First-principles data

compound	symmetry	case	functional	remark	result	expt.
hexagonal InCu6Pt	P-6m2	at 5 GPa	DFT (r2SCAN)	-	near-Fermi-level density of states (DOS, window half-width ≈ 0.2 eV) 0.323 states/eV per atom	-
Ag2CuPS4	Fmm2	-	DFT (LDA)	-	theoretical energy band gap 0.72 eV	-
MgAl2SiO6	R-3	-	DFT (r2SCAN)	-	heat of formation -3.08 eV/atom	-
rhombohedral Hg4PbMg2S7	R3m	-	PET-OMat-S (machine-learned potential)	without LO-TO splitting	highest optical phonon frequency at Γ 331 cm-1	-
hexagonal ZrTe	P63mc	-	RPA@r2SCAN	-	relative total energy (P-6m2 phase taken as zero) 612.0 meV per atom	-
tetragonal EuSe2	I4/mmm	-	DFT (r2SCAN)	-	total magnetic moment per atom 2.12 μ_B/atom	EuSe2 (tetragonal, I4/mcm): saturation moment per atom 2.333 μB (single crystal, in a saturating field, 2 K, isothermal magnetisation)
Ti2NiPt	Pmm2	at 2 GPa	hybrid DFT (HSE06)	-	theoretical energy band gap 0.00 eV	-
monoclinic AgCuSc2O4	C2/m	-	DFT (r2SCAN)	-	electron effective mass m* 0.68 m₀	-
rhombohedral FePbC2O6	R-3m	-	PBEsol+DMFT	-	long-time d-shell moment in the paramagnet (maximum over sites) 3.832 μ_B; instantaneous d-shell moment (maximum over sites) 3.856 μ_B	-
tetragonal Al5Ni4Ta	P4/mmm	+1.5% biaxial strain in the (001) plane	DFT (r2SCAN)	-	mean atomic volume 12.8 Å^3/atom	-
rhombohedral In7NAs6	R3m	+1.6% biaxial strain in the (0001) plane, other dimensions held	DFT (r2SCAN)	-	strain energy 5.581 meV per atom; average in-plane stress (σ_xx + σ_yy)/2 (tensile > 0) 2.141 GPa	-
orthorhombic Al2MgSe4	Aem2	-	DFT-PBEsol	-	heat of formation -0.93 eV/atom	-